Simulation summary

Crystal, Space group, Case, Theory, Remark, Result, experimental value
Al₄Pt₃Rh, No. 146, "Pd_Pt defect, site fraction 1/12", MS1, -, density of states within about 0.4 eV of the Fermi energy 0.415 states/eV per atom, -
In₃AgP₂Te₂, No. 115, "Si_P defect, site fraction 1/8", HSE06, -, computed widest DOS gap near the Fermi level EF 0.699 eV; computed gap between the highest occupied and lowest unoccupied levels 0.000 eV, -
Sn₂SrCs₂Se₄, No. 12, -, HISS, -, computed Eg^dir 1.445 eV; orientationally averaged effective hole mass (harmonic average) 0.583 m_0, -
Sr2SnO4, P42/ncm, "Zn substituting for Sn, 1 in 4", PBEsol, "doubtful: the moment doesn't fit the electron count, so bands are partly filled on this k-mesh", cell spin magnetic moment 1.778 Bohr magnetons; largest atomic spin magnetic moment 0.336 Bohr magnetons, -
Pd2AgSb, Fm-3m, "(110) surface, 6.8 Å film", r2SCAN+SOC, doubtful, density of states within about 0.2 eV of the Fermi energy 0.439 states/eV per atom, -
Bi₂Ni₃Te₂, No. 12, "(110) facet, 11.3-Å-thick slab", HISS, -, work function φ 4.65 eV, -
Ga₅Mn, No. 140, "Ge_Ga defect (9-fold site), site fraction 1/20", PBEsol, doubtful, cell spin magnetic moment 5.828 Bohr magnetons, -
GeI₂, No. 186, -, HSEsol, -, computed Eg^dir 2.561 eV; orientationally averaged effective hole mass (harmonic average) 1.291 m_0, GeI2 (P-3m1): band gap = 2.59 eV (optical measurement)
CaBe2Ge2-type Co₂ThP₂, -, "(100) facet, 4.0-Å-thick slab", r2SCAN, -, conduction band minimum below the vacuum level 3.85 eV, -
W₄BaO₁₂, No. 229, -, HISS, -, density of states within about 0.4 eV of the Fermi energy 0.142 states/eV per atom, -
PdPtTe₂Se₂, No. 14, "(010) facet, 16.3-Å-thick slab", HSE06, doubtful: it includes the strain energy of another functional's geometry, γ_surf 0.25 J m⁻², -
Al₆P₅Sb, No. 5, "neutral P_Al defect (site 2 of 3), 36 atoms per supercell, pure elements as reference", PBEsol, -, defect formation energy 2.42 eV, -
CuPd₂Ca₂, -, "(100) surface slab, about 7 Å thick, orientation given in the ordered crystal's axes, with barium in place of the outermost calcium", HSE06, -, work function φ 2.38 eV, -
TiHf2PtSe8, P2/m, -, r2SCAN+D3(BJ), -, average volume per atom 23.6 A^3/atom, -
Ru2PtAl3, P4/mmm, -, PET-OMat-S (machine-learned potential), -, bulk modulus 192 GPa, -
cubic Laves phase Fe₂Yb, -, -, PBEsol, doubtful, density of states within about 0.4 eV of the Fermi energy 3.727 states/eV per atom, -
PtCuAl6, P4/mmm, "neutral Cu vacancy, 32-atom cell, from the pure elements", PBEsol, -, defect formation energy 0.50 eV, -
L21 AlPd₂Ti, -, -, r2SCAN+SOC, doubtful: it includes the strain energy of another functional's geometry, heat of formation -0.78 eV atom⁻¹, -
MoTi₂Ge₂, No. 127, "(101) facet, 12.3-Å-thick slab", PBEsol, -, work function φ 4.04 eV, -
Fe₄Sr₄O₁₁, No. 65, "Se_O defect (site 2 of 3), site fraction 1/22", mBEEF, not the ground state; doubtful: it includes the strain energy of another functional's geometry, substitution energy E_sub 4.87 eV, -
Ta3Nb3S8, Pm, -, PET-MAD-S 1.6 (machine-learned potential), -, bulk modulus 89 GPa, -
CuNi₄Ca₂Ge₃, No. 115, "neutral Ni_Ge defect (4-fold site), 30 atoms per supercell, pure elements as reference", PBEsol, -, defect formation energy 1.54 eV, -
HfGeSi₂O₈, No. 35, "N_O defect (next to 1 Ge, 1 Hf and 1 Si), site fraction 1/16", TM, -, computed gap between the highest occupied and lowest unoccupied levels 0.907 eV, -
MoW₅, No. 12, "(100) facet, 14.2-Å-thick slab", r2SCAN, -, work function φ 4.16 eV, -